DFT results

DFT-PBEsol predicts that tetragonal Ti3Ru2Ir (I4/mmm) (biaxial ε_∥ = +1.2%, (001) plane) has a V/N of 14.4 A^3/atom.

PET-MAD-S 1.6+D3(BJ) (machine-learned potential) gives PbSbSe2I (C2/m) (at 1.5 GPa) a V/N of 31.1 A^3/atom.

DFT-PBEsol predicts that monoclinic Co3PdTe8 (C2/m) (+0.8% uniaxial strain parallel to [010]) has a V/N of 22.2 A^3/atom.

DFT-r2SCAN gives Hf6Co4Cu5Au (Amm2) (-2.4% uniaxial strain along [001]) a V/N of 15.4 A^3/atom.

SevenNet-l3i5 (machine-learned potential) gives Ca6In2O (Fm-3m) a V/N of 27.4 A^3/atom.

DFT-HSE06 predicts that rhombohedral BaBi2Al2O7 (R32) has a V/N of 17.8 A^3/atom.

r2SCAN-L gives tetragonal Zr3Au2In (P4/mmm) (-1% uniaxial strain parallel to [001]) a V/N of 20.5 A^3/atom.

DFT-HSE06 predicts that tetragonal CuGa2PS2 (I-4m2) has a V/N of 19.5 A^3/atom.

r2SCAN-L predicts that Ta4Mo3 (I4/mmm) (-2% uniaxial strain along [100]) has a V/N of 16.9 A^3/atom.

r2SCAN+D3(BJ) predicts that orthorhombic TaNb2WSe8 (Pmm2) has a V/N of 21.8 A^3/atom.

DFT-PBEsol gives LaSmBiO2 (P4/mmm) a V/N of 22.3 A^3/atom.

ADP (force field) predicts that cubic Nb (Im-3m) has a V/N of 17.7 A^3/atom. Experiment gives it a volume of 18.07 Å³/atom (diffraction).

r2SCAN+D3(BJ) predicts that trigonal Hf5SSe5Te4 (P3m1) has a V/N of 26.9 A^3/atom.

DFT-PBEsol gives tetragonal La3Ni2C6 (I4/mmm) a V/N of 14.5 A^3/atom.

MACE-MPA-0+D3(BJ) (machine-learned potential) gives Sc6UO12 (R-3) a V/N of 11.9 A^3/atom.

DFT-PBEsol gives monoclinic TaW3C2N2 (Cm) (-1.6% uniaxial strain parallel to [001]) a V/N of 10.2 A^3/atom.

DFT-PBEsol gives Sc5BiSe4 (Immm) (+1% biaxial strain in the (001) plane) a V/N of 21.2 A^3/atom.

PET-OMat-S (machine-learned potential) gives V6CrGe (P-3) a V/N of 13.3 A^3/atom.

DFT-PBEsol gives orthorhombic RuAl2 (Cmcm) a V/N of 13.7 A^3/atom.

DFT-PBEsol predicts that monoclinic Ag2P2Se7 (C2/m) has a V/N of 25.0 A^3/atom.

DFT-PBEsol gives orthorhombic W2Pt2AgAu (Imma) a V/N of 15.8 A^3/atom.

PET-OMat-S (machine-learned potential) gives monoclinic Lu5HfN6 (C2/m) a V/N of 13.0 A^3/atom.

MACE-MPA-0 (machine-learned potential) predicts that tetragonal Pb3CdS4 (P4/mmm) (ordered P4mm structure) has a V/N of 25.8 A^3/atom.

DFT-HSE06 predicts that B4NP2As (P3m1) (at 7.5 GPa) has a V/N of 10.3 A^3/atom.